Calculated properties

* Co2PtNi3Al6 (P2/m), (100) surface, 18.3 Å film: AM05 net spin moment 0.0 μB/atom
* Y4SiSeS2 (P2/m, monoclinic), substitutional Zr impurity at the Y site (Zr_Y) (next to 3 S, 1 Se and 2 Si), 1/16 substitution: r²SCAN+SOC DOS within ~0.4 eV of E_F 0.334 states/eV per atom
* hexagonal GST-147 (P-3m1, trigonal), substitutional Ir impurity at the Ge site (Ir_Ge), 1/4 substitution: r²SCAN+rVV10 substitutional energy 0.8 eV
* PtB (platinum monoboride) (P-3m1, trigonal): PET-OMat-S (machine-learned potential) cell volume per atom 12 Å^3/atom [measured: PtB (P63/mmc): volume = 9.91 Å³/atom (diffraction)]
* scheelite-type zirconium silicate, substitutional C impurity at the O site (C_O), 1/16 substitution: r²SCAN+rVV10 substitutional energy 8.7 eV
* CuAu-I-type MnPt, substitutional Sn impurity at the Pt site (Sn_Pt), 1/16 substitution: HSE12s (remark: doubtful: the run may have ended in a false, metastable or unconverged electronic or spin state) DOS within ~0.4 eV of E_F 0.250 states/eV per atom, maximum atom-resolved spin moment 4.420 μB
* Cu7Zn2, (10-10) film, about 12 Å thick, with Ni for the outermost Cu: HISS DOS within ~0.2 eV of E_F 0.269 states/eV per atom
* ZrMo4 (I4/m), (100) surface, 7.2 Å film: r2SCAN surface energy γ 2.6 J m-2
* RhIr2Mg6, slab model of the (0001) surface, ~8 Å thick, indexed on the ordered crystal's axes, outermost Mg replaced by Ag: BLYP work function Φ 3.9 eV
* Ru2Si (Pnma, orthorhombic), substitutional Cd impurity at the Ru site (Cd_Ru) (site 2 of 2), 1/16 substitution: r2SCAN DOS within ~0.4 eV of E_F 0.712 states/eV per atom
* Ni10Au2In3Co (Pmmm): HSE06 DOS within ~0.4 eV of E_F 0.272 states/eV per atom, spin polarization near E_F -13.48 %, maximum atom-resolved spin moment 2.385 μB
* GaAlIn6Sb8 (Amm2, orthorhombic): r2SCAN E_form -0.2 eV/atom
* Sr2MgAg3Bi4 (P-4m2), neutral Ag vacancy (4-fold site), 30-atom cell: TASK DOS within ~0.4 eV of E_F 0.133 states/eV per atom
* ordered Ba0.2Ca0.8Te (C2/m, monoclinic), (100) surface, 13.1 Å slab: PBEsol+D3 calculated band gap 1.5 eV
* Bi2Pd6Sr3Sb (P-3m1, trigonal): PBEsol DOS within ~0.4 eV of E_F 0.323 states/eV per atom
* KRb2TeH (P4/mmm, tetragonal), substitutional As impurity at the Te site (As_Te), 1/8 substitution: r2SCAN substitutional energy 2.8 eV
* MgTe2 (magnesium ditelluride) (Pnnm, orthorhombic): r²SCAN+D3(BJ)-ATM calculated max. energy gap near E_F 1.023 eV, calculated highest occupied to lowest unoccupied eigenvalue gap 1.023 eV
* AgW6 (R-3, rhombohedral), (10-10) surface, 3.4 Å slab: r2SCAN DOS within ~0.2 eV of E_F 0.940 states/eV per atom
* Pt2Hf3Sc, slab model of the (110) surface, with a thickness of about 8 Å, orientation given in the ordered crystal's own axes: r2SCAN calculated band gap 0.0 eV
* GaNi4Zr2Sb (P-3m1, trigonal): HSE03+SOC DOS within ~0.2 eV of E_F 0.438 states/eV per atom
* NbTaGe (Pnma, orthorhombic): PBEsol (remark: without LO-TO splitting) highest Γ-point phonon frequency 303 cm-1
* In2AgSc3 (P-3m1, trigonal), (10-10) surface, 4.3 Å slab: BEEF-vdW (remark: doubtful: it includes the strain energy of another functional's geometry) surface energy γ 1.2 J m-2
* PdSrSb (I41md, tetragonal), substitutional La impurity at the Sr site (La_Sr), 1/10 substitution: vdW-DF3-opt1 DOS within ~0.4 eV of E_F 0.447 states/eV per atom
* TiHf2NbO8 (Cmmm), neutral Li interstitial, 24-atom cell, from the pure elements: PBEsol formation energy -0.5 eV
* Ir2Cr2Ti3Hf (I4mm, tetragonal): r2SCAN DOS within ~0.4 eV of E_F 0.752 states/eV per atom, G_H 87.97 GPa, isotropic Young's modulus in the Voigt–Reuss–Hill (VRH) scheme 230.9 GPa, mixing energy relative to Hf2CrIr and Ti2CrIr in the P4/mmm structure 40.54 meV atom⁻¹, isotropic Poisson ratio (VRH) 0.312, polycrystalline longitudinal sound velocity 5.333 km/s
* Rh3V2 (Immm, orthorhombic), (001) surface, 20.6 Å slab: HSE06 calculated band gap 0.0 eV
* Ni5B3 (Fmmm, orthorhombic), substitutional Pt impurity at the Ni site (Pt_Ni) (4-fold site), 1/20 substitution: PBEsol DOS within ~0.4 eV of E_F 0.517 states/eV per atom
* Bi3AsS3 (P21/m, monoclinic), substitutional Ge impurity at the As site (Ge_As), 1/4 substitution: r2SCAN unit cell dimension a 8.292 Å, b lattice parameter 4.116 Å, lattice constant c 11.61 Å, avg. dopant–NN distance (6 neighbors) 2.969 Å, change in average atomic volume -0.752 %
* Co2RhIr (I-4m2, tetragonal), substitutional Ni impurity at the Rh site (Ni_Rh), 1/9 substitution: PBEsol DOS within ~0.4 eV of E_F 1.417 states/eV per atom, spin polarization near E_F -9.52 %, net spin magnetic moment per cell 19.51 μB, maximum atom-resolved spin moment 1.217 μB
* Cu8AuNi2 (C2/m, monoclinic): r²SCAN+rVV10 DOS within ~0.4 eV of E_F 0.491 states/eV per atom
* Ag2ScY3 (P4/mmm, tetragonal), (101) surface, 10.2 Å slab: HSE06 DOS within ~0.2 eV of E_F 0.767 states/eV per atom
* ordered In0.875Al0.125As (I-4m2, tetragonal), neutral As antisite on the In site (As_In) (site 3 of 3), 32-atom supercell, elemental reference states: PBEsol+D3 (remark: doubtful: it includes the strain energy of another functional's geometry) formation energy 1.6 eV